[r²SCAN] InAu5K3 (Imma): volume = 26.0 Å³ per atom [experiment: volume 25.80 Å³/atom (293 K, diffraction)]
[r²SCAN] Sr3(Se2O5)(SeO3)Cl2 (Pnma): volume = 17.5 Å³ per atom
[r²SCAN+rVV10] HgCuTl2Br6 (C2/m): volume = 30.6 Å³ per atom
[r²SCAN+rVV10] SnCdCaCl6 (P-31c): volume = 27.2 Å³ per atom
[r²SCAN] V2La2N5 (P1): volume = 13.8 Å³ per atom
[r²SCAN+U] FeVO3 (P21/c): volume = 10.7 Å³ per atom
[r²SCAN+rVV10] CdKCl2F (P21/m): volume = 23.0 Å³ per atom
[r²SCAN+rVV10] KCsPo4 (P4/mmm): volume = 44.1 Å³ per atom
[r²SCAN] CuLuS2 (Pnma): volume = 19.7 Å³ per atom [experiment: volume 20.06 Å³/atom (diffraction)]
[r²SCAN] B2 MgLu: volume = 25.7 Å³ per atom [experiment: volume 25.33 Å³/atom (diffraction)]
[r²SCAN+rVV10] C7H13Cl2N3OPt (P-1): volume = 10.1 Å³ per atom
[r²SCAN] AlCuPtZr (F-43m): volume = 15.9 Å³ per atom